Computed values

| Compound | Symmetry | lab value | Theory | Remark | Result |
|---|---|---|---|---|---|
| ZrNb2Mo | P4/mmm | - | PET-OMat-S (machine-learned potential) | - | Hill-averaged shear modulus GH 35.46 GPa; Hill Young's modulus EH 98.14 GPa; single-crystal elastic constant C11 245.9 GPa; single-crystal elastic constant C12 112.2 GPa; single-crystal elastic constant C13 91.34 GPa; single-crystal elastic constant C33 197.9 GPa |
| intermetallic MoPdNi₄ | #216 | - | EAM (force field) | - | Hill-averaged shear modulus GH 65.68 GPa; Hill Young's modulus EH 173.4 GPa; single-crystal elastic constant C11 233.8 GPa; single-crystal elastic constant C12 124.2 GPa; single-crystal elastic constant C44 74.16 GPa; ν_VRH 0.320 |
| ScBrI₂ | #12 | - | PET-OMAD-S+D3(BJ) (machine-learned potential) | - | Hill-averaged shear modulus GH 15.40 GPa; Hill Young's modulus EH 38.18 GPa; ν_VRH 0.239 |
| intermetallic Ti₂V₃Cr | #166 | - | MACE-MPA-0 (machine-learned potential) | doubtful: it relaxed to a cell whose proportions differ from the given one's by over 8% | Hill-averaged shear modulus GH 56.75 GPa; Hill Young's modulus EH 151.1 GPa; single-crystal elastic constant C11 211.8 GPa; single-crystal elastic constant C12 100.3 GPa; single-crystal elastic constant C13 120.9 GPa; single-crystal elastic constant C33 247.4 GPa |
| Ga₇P₂As₂Sb₃ | #160 | - | DFT (PBEsol) | - | Hill-averaged shear modulus GH 37.94 GPa; Hill Young's modulus EH 94.66 GPa; single-crystal elastic constant C11 118.1 GPa; single-crystal elastic constant C12 36.37 GPa; single-crystal elastic constant C13 30.74 GPa; single-crystal elastic constant C33 130.7 GPa |
| BaCa₂PSb | #99 | - | PET-MAD-S 1.6 (machine-learned potential) | - | Hill-averaged shear modulus GH 16.19 GPa; Hill Young's modulus EH 40.99 GPa; single-crystal elastic constant C11 63.72 GPa; single-crystal elastic constant C12 10.00 GPa; single-crystal elastic constant C13 19.57 GPa; single-crystal elastic constant C33 39.67 GPa |
| strontium mercury fluoride Sr₃HgF₈ | #221 | - | PET-OMAD-S (machine-learned potential) | - | Hill-averaged shear modulus GH 20.71 GPa; Hill Young's modulus EH 57.11 GPa; maximum phonon frequency at Γ (simulation cell) 343.2 1/cm; ν_VRH 0.379; longitudinal sound speed in the polycrystalline material 4.392 km s⁻¹; S-wave velocity of the polycrystalline material 1.939 km s⁻¹ |
| cadmium mercury zinc selenide CdHg₂Zn₂Se₅ | #160 | - | DFT (PBEsol) | - | Hill-averaged shear modulus GH 17.82 GPa; Hill Young's modulus EH 48.24 GPa; single-crystal elastic constant C11 76.42 GPa; single-crystal elastic constant C12 42.91 GPa; single-crystal elastic constant C13 39.53 GPa; single-crystal elastic constant C33 100.5 GPa |
| InGaAl2Sb4 | Amm2 | - | PET-OMAD-S (machine-learned potential) | - | Hill-averaged shear modulus GH 26.23 GPa; Hill Young's modulus EH 66.75 GPa; ν_VRH 0.272; empirically predicted hardness HV 3.961 GPa; longitudinal sound speed in the polycrystalline material 4.104 km s⁻¹; S-wave velocity of the polycrystalline material 2.296 km s⁻¹ |
| calcium magnesium carbide Ca₆Mg₂C | #225 | - | DFT (r2SCAN) | - | Hill-averaged shear modulus GH 13.01 GPa; Hill Young's modulus EH 33.28 GPa; single-crystal elastic constant C11 34.74 GPa; single-crystal elastic constant C12 20.29 GPa; single-crystal elastic constant C44 19.27 GPa; ν_VRH 0.279 |
| AgInGeO₄ | #82 | - | DFT (PBEsol) | - | Hill-averaged shear modulus GH 12.06 GPa; Hill Young's modulus EH 33.94 GPa; single-crystal elastic constant C11 91.94 GPa; single-crystal elastic constant C12 67.32 GPa; single-crystal elastic constant C13 57.88 GPa |
| SrCdSbH | #156 | - | MACE-MPA-0 (machine-learned potential) | - | Hill-averaged shear modulus GH 22.94 GPa; Hill Young's modulus EH 57.38 GPa; single-crystal elastic constant C11 87.39 GPa; single-crystal elastic constant C12 34.59 GPa; single-crystal elastic constant C13 20.94 GPa; single-crystal elastic constant C33 43.66 GPa |
| Ag2HgSiS2Se2 | C2 | - | DFT (PBEsol) | - | Hill-averaged shear modulus GH 15.47 GPa; Hill Young's modulus EH 42.24 GPa; ν_VRH 0.366; longitudinal sound speed in the polycrystalline material 3.498 km s⁻¹; S-wave velocity of the polycrystalline material 1.610 km s⁻¹ |
| intermetallic TaNi₅ | #65 | - | MACE-MPA-0 (machine-learned potential) | - | Hill-averaged shear modulus GH 96.86 GPa; Hill Young's modulus EH 252.2 GPa; ν_VRH 0.302; longitudinal sound speed in the polycrystalline material 5.571 km s⁻¹; S-wave velocity of the polycrystalline material 2.967 km s⁻¹; Debye temperature from elastic wave velocities 431.9 K |
| strontium ruthenium mercury hydride SrRuHgH₆ | #160 | - | PET-OMat-S+D3(BJ) (machine-learned potential) | - | Hill-averaged shear modulus GH 23.02 GPa; Hill Young's modulus EH 58.87 GPa; single-crystal elastic constant C11 112.3 GPa; single-crystal elastic constant C12 40.35 GPa; single-crystal elastic constant C13 20.21 GPa; single-crystal elastic constant C33 50.73 GPa |
| intermetallic CuIn₂ | #225 | - | PET-OMAD-S (machine-learned potential) | - | Hill-averaged shear modulus GH 26.35 GPa; Hill Young's modulus EH 69.84 GPa; single-crystal elastic constant C11 104.0 GPa; single-crystal elastic constant C12 48.03 GPa; single-crystal elastic constant C44 25.32 GPa; ν_VRH 0.325 |
| indium gallium aluminum antimonide InGa₂AlSb₄ | #160 | - | PET-MAD-S 1.6 (machine-learned potential) | - | Hill-averaged shear modulus GH 25.34 GPa; Hill Young's modulus EH 64.38 GPa; single-crystal elastic constant C11 84.18 GPa; single-crystal elastic constant C12 29.46 GPa; single-crystal elastic constant C13 24.98 GPa; single-crystal elastic constant C33 93.67 GPa |
| magnesium metatitanate | #12 | MgTiO3 (R-3): Debye temperature = 687 K (from elastic constants, from the density and sound velocities measured by Liebermann); MgTiO3 (ilmenite structure, R-3): longitudinal speed of sound = 8.38 km/s (polycrystal), transverse speed of sound = 4.49 km/s (polycrystal) | rigid-ion Morse (force field) | doubtful: it relaxed to a cell whose proportions differ from the given one's by over 8% | Hill-averaged shear modulus GH 54.79 GPa; Hill Young's modulus EH 138.7 GPa; ν_VRH 0.266; longitudinal sound speed in the polycrystalline material 7.048 km s⁻¹; S-wave velocity of the polycrystalline material 3.982 km s⁻¹; Debye temperature from elastic wave velocities 583.3 K |
| Cd2AsCl | I-42d | - | DFT (PBEsol) | - | Hill-averaged shear modulus GH 8.41 GPa; Hill Young's modulus EH 23.37 GPa; single-crystal elastic constant C11 37.19 GPa; single-crystal elastic constant C12 33.26 GPa; single-crystal elastic constant C13 32.06 GPa |
| barium palladium arsenide Ba₃PdAs₄ | #71 | - | PET-OMAD-S (machine-learned potential) | - | Hill-averaged shear modulus GH 21.54 GPa; Hill Young's modulus EH 56.22 GPa; ν_VRH 0.305; longitudinal sound speed in the polycrystalline material 3.647 km s⁻¹; S-wave velocity of the polycrystalline material 1.931 km s⁻¹; Debye temperature from elastic wave velocities 208.2 K |
| YInGa2N4 | P3m1 | - | PET-OMat-S (machine-learned potential) | - | Hill-averaged shear modulus GH 52.43 GPa; Hill Young's modulus EH 138.1 GPa; single-crystal elastic constant C11 210.9 GPa; single-crystal elastic constant C12 79.63 GPa; single-crystal elastic constant C13 78.09 GPa; single-crystal elastic constant C33 242.1 GPa |
| Mo2GeSi3 | P4/nmm | - | PET-OMAD-S (machine-learned potential) | - | Hill-averaged shear modulus GH 150.2 GPa; Hill Young's modulus EH 358.3 GPa; single-crystal elastic constant C11 402.3 GPa; single-crystal elastic constant C12 64.67 GPa; single-crystal elastic constant C13 93.80 GPa; single-crystal elastic constant C33 445.0 GPa |
| Au2InScSe3S | P1 | - | DFT (PBEsol) | - | Hill-averaged shear modulus GH 13.31 GPa; Hill Young's modulus EH 35.68 GPa; ν_VRH 0.340; longitudinal sound speed in the polycrystalline material 2.741 km s⁻¹; S-wave velocity of the polycrystalline material 1.350 km s⁻¹ |
| intermetallic AuZnAl₄ | #141 | - | SevenNet-0 (machine-learned potential) | - | Hill-averaged shear modulus GH 19.09 GPa; Hill Young's modulus EH 53.47 GPa; single-crystal elastic constant C11 108.1 GPa; single-crystal elastic constant C12 80.80 GPa; single-crystal elastic constant C13 81.26 GPa; single-crystal elastic constant C33 105.1 GPa |